Crystal & Space group & Case & Method & Remark & Result & experiment \\
\hline
CuSnO2 & P4mm & sheet, 3 layers & rev-vdW-DF2 & - & density of states within about 0.2 eV of the Fermi level 0.293 states/eV per atom & - \\
CrB-type nickel monoboride(001) surface & - & film 5.9 angstroms in thickness & DFT (PBE) & - & density of states within about 0.2 eV of the Fermi level 0.325 states/eV per atom & - \\
RuIr & - & film with its surfaces parallel to the (0001) planes, ~9 Å thick ({0001} of the parent hexagonal lattice), outermost Ir replaced by Rh & DFT (PBE) & - & density of states within about 0.2 eV of the Fermi level 1.213 states/eV per atom & - \\
manganese monophosphide & - & film with its surfaces parallel to the (100) planes, thickness of about 8 Å, with substitution of the outermost P by Te & DFT (PBEsol) & - & density of states within about 0.2 eV of the Fermi level 0.749 states/eV per atom; spin polarisation near the Fermi level -33.22 %; largest spin moment on one atom 2.652 μB & - \\
ordered PdSn$_{0.5}$Ge$_{0.5}$(100) surface & Pmn2$_1$ & film 3.6 angstroms in thickness & DFT (PBEsol) & doubtful & density of states within about 0.2 eV of the Fermi level 0.755 states/eV per atom & - \\
WSiC2 & P63mc & (11-20) surface, 7.8 Å film & DFT-LDA & - & density of states within about 0.2 eV of the Fermi level 0.301 states/eV per atom & - \\
PtPdSi$_2$(010) surface & Pmn2$_1$ & film 16.6 angstroms in thickness & DFT (r2SCAN) & - & density of states within about 0.2 eV of the Fermi level 0.348 states/eV per atom & - \\
Au & Fm-3m & (111) surface, 4.7 Å film & WC+SOC & - & density of states within about 0.2 eV of the Fermi level 0.331 states/eV per atom & - \\
TaNb$_3$AsP$_3$(010) surface & Cm & film 5.0 angstroms in thickness & DFT (PBEsol) & - & density of states within about 0.2 eV of the Fermi level 0.667 states/eV per atom & - \\
Ni$_2$AsBi & P-6m2 & - & DFT (PBEsol) & - & density of states within about 0.2 eV of the Fermi level 0.607 states/eV per atom; mean Fermi velocity 5.633 10⁵ m/s; shear modulus (Hill average) 34.00 GPa; Young's modulus (Hill average) 93.45 GPa; elastic constant C11 169.9 GPa; elastic constant C12 101.5 GPa & - \\
VAu4 & I4/m & - & DFT (PBEsol) & - & density of states within about 0.2 eV of the Fermi level 0.991 states/eV per atom; spin polarisation near the Fermi level 68.02 %; largest spin moment on one atom 2.113 μB & ordered moment 1 μB (for V, pulsed-field magnetization) \\
CsCl-type SiRu(110) surface & - & film 10.3 angstroms in thickness & DFT (PBE) & - & density of states within about 0.2 eV of the Fermi level 0.351 states/eV per atom & - \\
ordered TiSi$_{0.5}$Ge$_{0.5}$ & Pmn2$_1$ & - & DFT (r2SCAN) & - & density of states within about 0.2 eV of the Fermi level 0.282 states/eV per atom & - \\
Pt$_3$Se$_4$Te$_2$ & P3m1 & isolated sheet, thickness of 2 layers & vdW-DF-cx & - & density of states within about 0.2 eV of the Fermi level 0.302 states/eV per atom & - \\
Bi$_3$Se$_4$ & R-3m & isolated sheet, layer number N = 1 & DFT-LDA & - & density of states within about 0.2 eV of the Fermi level 0.318 states/eV per atom & - \\
L10 NiPd & P4/mmm & (110) surface, 3.8 Å film & DFT (r2SCAN) & - & density of states within about 0.2 eV of the Fermi level 1.373 states/eV per atom; spin polarisation near the Fermi level -77.78 %; largest spin moment on one atom 1.055 μB & - \\